DFT results

When Pb (Im-3m) is calculated with WC, the DOS within ~0.2 eV of EF is 0.571 states/eV per atom and the avg. Fermi velocity vF is 13.56 10⁵ m/s.
When Sc2PS (P4/mmm) is calculated with TM, the cell volume per atom is 18 Å³ per atom.
When LaLu3O6 (R3) (on the lattice of LaY3O6) is calculated with DFT-PBEsol, the lowest zone-center optical phonon frequency (negative if imaginary) is 96.99 1/cm, the average electronic part of the relative permittivity is 4.440, the direction-averaged n(0) is 2.107 and the double refraction (ne − no) is -0.061.
We ran DFT-PBEsol on MnO2 (Pnnm) (at p = 4.5 GPa) and found that its largest local magnetic moment (spin contribution) is 2.484 Bohr magnetons. In experiments on MnO2 (P42/mnm) at ambient pressure, the ordered moment is 2.34 μB (for Mn).
We ran DFT (r2SCAN) on Al4CuAg2Ir (P3m1) (-1.6% [11-20] uniaxial strain) and found that its lowest zone-center optical phonon frequency (negative if imaginary) is 44.72 1/cm.
When TiS (P-6m2) is calculated with DFT (LDA), the DOS within ~0.2 eV of EF is 0.220 states/eV per atom and the avg. Fermi velocity vF is 2.101 10⁵ m/s.
We ran DFT-PBEsol on BiInK2Cl6 (R3) (shear strain of +2.25% between the [11-20] and [0001] directions) and found that its E(ε) − E(0) is 0.398 meV/atom and its shear component of the stress tensor is 0.172 GPa.
When FeCoSnSi3 (C2) is calculated with PET-OMat-S (machine-learned potential), the bulk modulus B0 is 148 GPa.